Crystal	Symmetry	Case	experiment	Method	Remark	Result
CuGePS	R3m, rhombohedral	-	-	r2SCAN meta-GGA	-	cell parameter a 3.747 angstrom; c-axis lattice parameter 18.46 angstrom; mass density 4.420 g/cc; average nearest-neighbor distance 2.215 angstrom
AlSiCN	P3m1	+1.5% biaxial strain in the (11-20) plane	-	r2SCAN meta-GGA	-	cell parameter a 3.120 angstrom; c-axis lattice parameter 5.095 angstrom; mass density 3.168 g/cc; average nearest-neighbor distance 1.859 angstrom; d_min(Si–first shell) 1.826 angstrom; distance from silicon to the furthest atom in its first coordination sphere 1.891 angstrom
L10 MnPt	-	(110) biaxial strain, ε = +2.25%	unstrained MnPt (L1_0, P4/mmm): a = 2.83, c = 3.665 Å (primitive tetragonal cell)	r2SCAN meta-GGA	-	cell parameter a 2.840 angstrom; c-axis lattice parameter 3.743 angstrom; mass density 13.77 g/cc; average nearest-neighbor distance 2.711 angstrom; d_min(Pt–first shell) 2.711 angstrom; distance from platinum to the furthest atom in its first coordination sphere 2.840 angstrom
orthorhombic OsB2	Pmmn	at 3 GPa	OsB2 (orthorhombic OsB2 type, Pmmn): a = 4.686, b = 2.873, c = 4.078 Å (300 K, Pmmn setting, powder XRD, on the paper's own axes); OsB2 (orthorhombic, Pmmn) at ambient pressure: density = 12.83 g/cm³ (theoretical density from lattice)	r2SCAN meta-GGA	-	cell parameter a 2.866 angstrom; length of lattice vector b 4.671 angstrom; c-axis lattice parameter 4.064 angstrom; mass density 12.93 g/cc; average nearest-neighbor distance 1.931 angstrom; d_min(B–first shell) 1.816 angstrom
Cs2F6NaRh	Fm-3m, cubic	-	-	r2SCAN meta-GGA	-	cell parameter a 8.727 angstrom; mass density 5.054 g/cc; average nearest-neighbor distance 2.256 angstrom; d_min(F–first shell) 2.002 angstrom; distance from fluorine to the furthest atom in its first coordination sphere 2.002 angstrom
calcium metavanadate	C2/m, monoclinic	-	a = 10.063, b = 3.674, c = 7.04 Å (powder, synchrotron X-ray diffraction, on the paper's own axes)	DFT (PBEsol)	doubtful	cell parameter a 10.33 angstrom; lattice angle β of the conventional cell 102.5 °
HfTiTe4	P2/m	-	c = 6.578 Å (X-ray diffraction, on the paper's own axes)	r²SCAN+D3(BJ)	-	cell parameter a 6.637 angstrom; length of lattice vector b 3.877 angstrom; c-axis lattice parameter 6.728 angstrom; mass density 7.067 g/cc; average nearest-neighbor distance 2.801 angstrom; lattice angle β of the conventional cell 90.07 °
RhY	P21/m, monoclinic	-	-	r2SCAN meta-GGA	-	cell parameter a 3.815 angstrom; length of lattice vector b 4.154 angstrom; c-axis lattice parameter 5.647 angstrom; mass density 7.564 g/cc; average nearest-neighbor distance 2.813 angstrom; mean nearest-neighbour (NN) distance of yttrium for a coordination number of 7 2.943 angstrom
Ge3PdSr	Fmm2, orthorhombic	-	-	DFT (PBEsol)	-	cell parameter a 6.295 angstrom; length of lattice vector b 6.311 angstrom; c-axis lattice parameter 10.18 angstrom; mass density 6.766 g/cc; average nearest-neighbor distance 2.647 angstrom; mean nearest-neighbour (NN) distance of strontium for a coordination number of 17 3.401 angstrom
SnGe4	R3m	-0.8% uniaxial strain along [0001]	-	r2SCAN meta-GGA	-	cell parameter a 4.154 angstrom; c-axis lattice parameter 50.42 angstrom; mass density 5.412 g/cc; average nearest-neighbor distance 2.497 angstrom; d_min(Sn–first shell) 2.582 angstrom; distance from tin to the furthest atom in its first coordination sphere 2.640 angstrom
wurtzite CdSe	P63mc	-0.75% uniaxial strain along [11-20]	unstrained CdSe (hexagonal, P63mc): density = 5.67 g/cm³; unstrained CdSe (wurtzite, P63mc): a = 4.3, c = 7.007 Å	r2SCAN meta-GGA	-	cell parameter a 4.347 angstrom; c-axis lattice parameter 7.096 angstrom; mass density 5.504 g/cc; average nearest-neighbor distance 2.654 angstrom; d_min(Cd–first shell) 2.654 angstrom; distance from cadmium to the furthest atom in its first coordination sphere 2.662 angstrom
Pd2SnSr	C2/m, monoclinic	-	-	DFT (PBEsol)	-	cell parameter a 7.939 angstrom; length of lattice vector b 4.584 angstrom; c-axis lattice parameter 5.773 angstrom; mass density 7.464 g/cc; average nearest-neighbor distance 2.778 angstrom; mean nearest-neighbour (NN) distance of strontium for a coordination number of 14 3.456 angstrom